DFT results

We ran DFT (PBE) on Sc2AsPO8 [I-4m2] and found that its density is 3.939 g/cm³, its mean distance to the nearest neighbour is 1.722 Å, its lattice constant a is 6.751 Å, its lattice constant c is 5.989 Å, its mean distance from P to its 4 nearest neighbours is 1.558 Å and its mean distance from As to its 4 nearest neighbours is 1.701 Å.
We ran DFT (PBE) on NbTaSc2O8 [Cm] and found that its density is 5.208 g/cm³, its mean distance to the nearest neighbour is 1.957 Å, its lattice constant a is 16.00 Å, its lattice constant b is 3.728 Å, its lattice constant c is 5.258 Å and its β of the conventional cell is 90.02 °.
When Ni2Co2AsP3 [Pmm2] is calculated with DFT (PBEsol), the density is 6.786 g/cm³, the mean distance to the nearest neighbour is 2.286 Å, the lattice constant a is 3.435 Å, the lattice constant b is 4.863 Å, the lattice constant c is 5.904 Å and the mean distance from As to its 6 nearest neighbours is 2.369 Å.
We ran r2SCAN meta-GGA on ZrSrBaO4 [Cmcm] and found that its density is 5.552 g/cm³, its mean distance to the nearest neighbour is 2.214 Å, its lattice constant a is 5.883 Å, its lattice constant b is 13.13 Å, its lattice constant c is 5.887 Å and its mean distance from Sr to its nearest neighbour is 2.484 Å.
When Mo3NbS3Se5 [Pm] is calculated with PBE+D3(BJ), the density is 6.314 g/cm³, the mean distance to the nearest neighbour is 2.459 Å, the lattice constant a is 5.658 Å, the lattice constant b is 3.268 Å, the lattice constant c is 12.40 Å and the β of the conventional cell is 90.58 °.
We ran DFT (PBE) on SiGe3N4O2 [P1] and found that its density is 4.045 g/cm³, its mean distance to the nearest neighbour is 1.746 Å, its lattice constant a is 5.106 Å, its lattice constant b is 5.476 Å, its lattice constant c is 5.482 Å and its mean distance from Si to its 4 nearest neighbours is 1.717 Å.
We ran DFT (PBEsol) on PbCa2SrO [P4/mmm] and found that its density is 5.447 g/cm³, its mean distance to the nearest neighbour is 2.651 Å, its lattice constant a is 4.866 Å, its lattice constant c is 5.034 Å, its mean distance from Sr to its 2 nearest neighbours is 2.517 Å and its mean distance from Ca to its 2 nearest neighbours is 2.433 Å.
When VTaIn2O8 [Amm2] is calculated with DFT (PBE), the density is 5.507 g/cm³, the mean distance to the nearest neighbour is 1.845 Å, the lattice constant a is 6.765 Å, the lattice constant b is 5.954 Å, the lattice constant c is 8.826 Å and the mean distance from V to its 4 nearest neighbours is 1.742 Å.
Experimentally, BaZnOS (Cmcm) has a = 3.962, b = 12.854, c = 6.117 Å (240 K, diffraction, on the paper's own axes). We ran DFT (PBEsol) on BaZnOS (barium zinc oxysulfide) [Cmcm] and found that its density is 5.518 g/cm³, its mean distance to the nearest neighbour is 2.269 Å, its lattice constant a is 3.912 Å, its lattice constant b is 12.76 Å, its lattice constant c is 6.049 Å and its mean distance from Ba to its 4 nearest neighbours is 2.821 Å.
We ran DFT (PBEsol) on HfVO4 [P21/c] and found that its density is 7.369 g/cm³, its mean distance to the nearest neighbour is 1.936 Å, its lattice constant a is 5.527 Å, its lattice constant b is 4.702 Å, its lattice constant c is 5.545 Å and its β of the conventional cell is 113.4 °.
We ran DFT (PBEsol) on Cd2SeS [P-4m2] and found that its density is 5.264 g/cm³, its mean distance to the nearest neighbour is 2.561 Å, its mean distance from Se to its 4 nearest neighbours is 2.624 Å and its mean distance from S to its 4 nearest neighbours is 2.540 Å.
When SnGe2O6 [C2] is calculated with DFT (PBEsol), the density is 4.524 g/cm³, the mean distance to the nearest neighbour is 1.775 Å, the lattice constant a is 9.109 Å, the lattice constant b is 4.940 Å, the lattice constant c is 5.872 Å and the β of the conventional cell is 90.06 °.
We ran DFT (PBE) on MgZn3O4 [P-43m] and found that its density is 4.810 g/cm³, its mean distance to the nearest neighbour is 1.991 Å, its lattice constant a is 4.614 Å, its mean distance from Zn to its 4 nearest neighbours is 2.002 Å and its mean distance from Mg to its 4 nearest neighbours is 1.984 Å.
We ran DFT-LDA on YAgAu3In [R3m] and found that its density is 13.03 g/cm³, its mean distance to the nearest neighbour is 2.858 Å, its lattice constant a is 5.494 Å, its lattice constant c is 13.20 Å, its mean distance from Ag to its 6 nearest neighbours is 2.712 Å and its mean distance from Au to its 6 nearest neighbours is 2.735 Å.
When SnCdPbTeSe2 [Cm] is calculated with DFT (PBEsol), the density is 7.340 g/cm³, the mean distance to the nearest neighbour is 2.908 Å, the lattice constant a is 18.48 Å, the lattice constant b is 4.286 Å, the lattice constant c is 8.513 Å and the β of the conventional cell is 103.7 °.
As measured, RuSi (cubic, T^4, P213) has a density of 8.3 g/cm³. We ran DFT (PBEsol) on RuSi [R-3m] and found that its density is 8.702 g/cm³, its mean distance to the nearest neighbour is 2.520 Å and its mean distance from Si to its 8 nearest neighbours is 2.520 Å.
When ScHf2ZrN [Cmcm] is calculated with DFT (PBEsol), the density is 9.285 g/cm³, the mean distance to the nearest neighbour is 2.359 Å, the lattice constant a is 3.169 Å, the lattice constant b is 11.96 Å, the lattice constant c is 9.575 Å and the mean distance from Zr to its 2 nearest neighbours is 2.397 Å.
We ran DFT (PBE) on YInSc4Ga2N8 [C222] and found that its density is 5.585 g/cm³, its mean distance to the nearest neighbour is 2.219 Å, its lattice constant a is 6.471 Å, its lattice constant b is 9.014 Å, its lattice constant c is 6.474 Å and its mean distance from Y to its 6 nearest neighbours is 2.310 Å.
When SiAs2O7 [P6_3/m] is calculated with r2SCAN meta-GGA, the density is 3.738 g/cm³, the mean distance to the nearest neighbour is 1.691 Å, the lattice constant a is 4.851 Å, the lattice constant c is 12.64 Å and the mean distance from As to its 4 nearest neighbours is 1.686 Å.
When Zr4AgZn [Cmmm] is calculated with DFT (PBE), the density is 7.072 g/cm³, the mean distance to the nearest neighbour is 2.991 Å, the lattice constant a is 4.583 Å, the lattice constant b is 11.99 Å, the lattice constant c is 4.599 Å and the mean distance from Zn to its 12 nearest neighbours is 3.078 Å.
When AlW2Mo3 [Pm] is calculated with DFT (PBEsol), the density is 12.31 g/cm³, the mean distance to the nearest neighbour is 2.683 Å, the lattice constant a is 2.717 Å, the lattice constant b is 4.419 Å, the lattice constant c is 7.673 Å and the β of the conventional cell is 90.72 °.
We ran DFT (PBEsol) on MoW2SiGe5 [C2] and found that its density is 10.77 g/cm³, its mean distance to the nearest neighbour is 2.608 Å, its lattice constant a is 4.746 Å, its lattice constant b is 8.254 Å, its lattice constant c is 6.729 Å and its β of the conventional cell is 90.23 °.
We ran r2SCAN meta-GGA on TaV2TiO8 [Pm] and found that its density is 5.964 g/cm³, its mean distance to the nearest neighbour is 1.918 Å, its lattice constant a is 4.627 Å, its lattice constant b is 2.973 Å, its lattice constant c is 9.284 Å and its β of the conventional cell is 90.80 °.
We ran DFT (PBEsol) on In3AgCu2Ni6 [P-6m2] and found that its density is 8.440 g/cm³, its mean distance to the nearest neighbour is 2.504 Å, its lattice constant a is 4.904 Å, its lattice constant c is 8.798 Å, its mean distance from Ag to its 13 nearest neighbours is 2.918 Å and its mean distance from Cu to its 13 nearest neighbours is 3.010 Å.